First-principles data

- OsO2F in P2_12_12_1: r2SCAN+rVV10 volume per atom 12.2 Å3/atom
- Ba3ZnTa2O9 in P-3m1: r2SCANh volume per atom 13.7 Å3/atom
- NaCaP in P-62m: r²SCAN volume per atom 22.6 Å3/atom
- SrCaRhH5 in Imm2: r²SCAN volume per atom 12.7 Å3/atom
- FeV3O9 in P6_3/m: r2SCAN+U volume per atom 18.5 Å3/atom
- rubidium lead trifluoride (RbPbF3) in R-3: HSE06 volume per atom 22.4 Å3/atom
- K3NbO2(O2)2 in Imm2: r2SCAN+rVV10 volume per atom 18.5 Å3/atom
- K2LuInBr6 in Pc: r2SCAN+rVV10 volume per atom 33.7 Å3/atom
- beryllium aluminium oxide (BeAl2O4) in Fd-3m: r²SCAN volume per atom 8.1 Å3/atom [experiment: BeAl2O4 (Pnma): volume = 8.14 Å³/atom (diffraction)]
- NaScTi2O6 in Pmc2_1: r²SCAN volume per atom 10.4 Å3/atom
- SrP2N4 in Cm: r²SCAN volume per atom 12.3 Å3/atom
- bismuth orthoniobate (BiNbO4) in I4_1/a: r2SCAN+rVV10 volume per atom 13.2 Å3/atom [experiment: BiNbO4 (P-1): volume = 13.55 Å³/atom (diffraction)]
- iron(III) oxyfluoride (FeOF) in P1: r2SCAN+U volume per atom 11.1 Å3/atom
- sodium gadolinium sulfide (NaGdS2) in R-3m: HSE06 volume per atom 23.4 Å3/atom [experiment: volume = 23.16 Å³/atom (293 K, diffraction)]
- CuFeO(AsO4) in Pnma: r²SCAN volume per atom 11.8 Å3/atom
- KLiGeF6 in P312: r²SCAN volume per atom 14.3 Å3/atom
- Ti3V2F15 in P2/m: r2SCAN+U volume per atom 15.5 Å3/atom
- ilmenite-type cadmium metatitanate: vdW-DF-cx volume per atom 11.8 Å3/atom [experiment: volume = 11.85 Å³/atom (diffraction)]
- Ba2Ge in Pnma: HSE06 volume per atom 39.3 Å3/atom [experiment: volume = 38.42 Å³/atom (diffraction)]
- GaAlCl6 in Cm: r2SCAN+D4 volume per atom 28.9 Å3/atom
- AgAlTe2 in I-42d: r²SCAN volume per atom 30.7 Å3/atom [experiment: volume = 29.31 Å³/atom (diffraction)]
- CsLuCd2Te4 in P3m1: r²SCAN volume per atom 37.1 Å3/atom
- Rb2VO3 in P21/m: r2SCAN+U volume per atom 17.7 Å3/atom
- PrZn3As3 in P63/mmc: GGA-PBE volume per atom 22.8 Å3/atom